Simulation summary

Q: What does PBEsol give for F2HfTe in P4/mmm (under biaxial strain of -2% in the (001) plane)?
A: The average volume per atom is 22.2 Å3/atom.

In the lab, LiCl (Fm-3m) shows a volume of 17.00 Å³/atom (diffraction).
Task: estimate the r2SCAN+rVV10 result for rock-salt LiCl in Fm-3m.
Answer: average volume per atom 16.3 Å3/atom

Task: estimate the HSE06 result for S2ScTl in P63/mmc (under biaxial strain of +2.4% in the (10-10) plane).
Answer: calculated smallest valence-to-conduction band gap at the same k-point 2.779 eV

Task: estimate the PBEsol result for HfO6Pb2Ti in R3m.
Answer: hole effective mass m_h* harmonically averaged over directions 0.629 m_0